First-principles data

We ran SCC-DFTB (tight binding) on the (0001) surface of 4H-Ag (11.7 Å thick) and found that its surface formation energy is 1.08 J/m2. Experiment gives Ag (Fm-3m) a mean surface energy of 1.14 J/m².

When S-site Cl (Cl_S) (site 3 of 4) in Ga3InS4 (P3m1) (1 out of 16) is calculated with vdW-DF-cx (remark: doubtful: the moment doesn't fit the electron count, so bands are partly filled on this k-mesh), the total spin magnetic moment of the cell is 0.555 μ_B and the largest on-site spin moment is 0.090 μ_B.

When the (100) surface of NiPdSi2 (Pmn21) (10.2 Å thick) is calculated with r2SCAN meta-GGA, the calculated band gap is 0.00 eV.

When a neutral Ti monovacancy (V_Ti) in beta-Cl3Ti (supercell size: 24 atoms, chemical potential limit: Ti-rich) is calculated with DFT (PBEsol) (remark: doubtful: it includes the strain energy of another functional's geometry), the defect formation energy is 2.56 eV.

We ran DFT (PBE) on Cs2FH (R-3m) (remark: doubtful: it includes the strain energy of another functional's geometry) and found that its enthalpy of formation is -1.40 eV per atom.

When the (11-20) surface of GaIn3P4 (R3m) (10.2 Å thick) is calculated with PBE+D3, the E_vac − E_VBM is 5.07 eV.

We ran DFT-LDA on As2In5P2Sb (I-4m2) and found that its G_Hill is 27.88 GPa, its Young's modulus E in the Hill approximation is 72.49 GPa, its C11 is 103.9 GPa, its C12 is 29.90 GPa, its C13 is 47.91 GPa and its C33 is 84.19 GPa.

We ran HSE06 hybrid DFT on the (010) surface of KHS (P21/m) (9.7 Å film) and found that its calculated band gap is 4.21 eV.

When a neutral Cd-on-Li antisite (Cd_Li) (site 2 of 4) in CdIn2Li4Pd (R3m) (32-atom simulation cell, with respect to the elemental phases) is calculated with DFT (PBEsol) (remark: doubtful: it includes the strain energy of another functional's geometry), the defect formation energy is 0.12 eV.

When Ba2O6TaZr (Fm-3m) is calculated with DFT-LDA, the bulk modulus K is 192 GPa.

We ran DFT (PBE) on N-site C (C_N) in cubic spinel Ge3N4 (dopant: C, 6.25%) and found that its a is 8.339 angstrom, its mean dopant–neighbour distance over the 4 closest atoms is 2.005 angstrom and its volumetric strain based on volume per atom is 0.989 %.

When the (10-10) surface of F6K2Ti (P-3m1) (9.9 Å thick) is calculated with r2SCAN+D3(BJ)-ATM (remark: doubtful: it includes the strain energy of another functional's geometry), the surface formation energy is 0.32 J/m2.

We ran PW91 on the (110) surface of BrClRb2 (P4/mmm) (8.7 Å thick) (remark: doubtful: it includes the strain energy of another functional's geometry) and found that its surface formation energy is 0.16 J/m2.

When the (100) surface of Cu2Sb-type AlGeMn (5.8 Å thick) is calculated with DFT (PBEsol), the surface formation energy is 1.71 J/m2.

We ran r2SCAN+rVV10 on a freestanding sheet of Al2SeTe (R3m) (1L) (remark: doubtful) and found that its E_vac − E_VBM is 5.45 eV.

When a freestanding sheet of NbScSe2Te2 is calculated with DFT (PBE), the density of electronic states g(E) within roughly 0.4 eV on either side of the Fermi level is 0.399 states/eV per atom.

We ran DFT (PBEsol) on CNNbTi (R3m) and found that its density of electronic states g(E) within roughly 0.4 eV on either side of the Fermi level is 0.342 states/eV per atom.

When β-Cu2O7P2 is calculated with r2SCAN meta-GGA, the calculated band gap is 0.79 eV.

We ran DFT (PBEsol) on a neutral Al-on-As antisite (Al_As) (site 6 of 7) in Al8As7Sb (Pm) (32-atom simulation cell, with respect to the elemental phases) and found that its defect formation energy is 3.55 eV.

We ran DFT (PBE) on the (100) surface of Ge2IrNiTi2 (Pmn21) (3.9 Å thick) and found that its workfunction is 4.45 eV.

We ran DFT (PBEsol) on the (010) surface of AlAs5Ga3In (Imm2) (4.1 Å thick) and found that its E_vac − E_VBM is 5.12 eV.

We ran r2SCAN meta-GGA on Hf-site Nb (Nb_Hf) in C2HfTi (R-3m) (dopant: Nb, 25%) and found that its a is 3.166 angstrom, its unit-cell edge length c is 15.44 angstrom, its mean dopant–neighbour distance over the 6 closest atoms is 2.244 angstrom and its volumetric strain based on volume per atom is -1.463 %.

We ran PET-OMat-S (machine-learned potential) on ILa (P63/mmc) and found that its average volume per atom is 33.2 Å^3/atom. Experimentally, it has a volume of 32.46 Å³/atom (diffraction).

We ran PBE+D3(BJ) on the (100) surface of In5P4As (Imm2) (8.5 Å film) and found that its E_vac − E_CBM is 4.03 eV.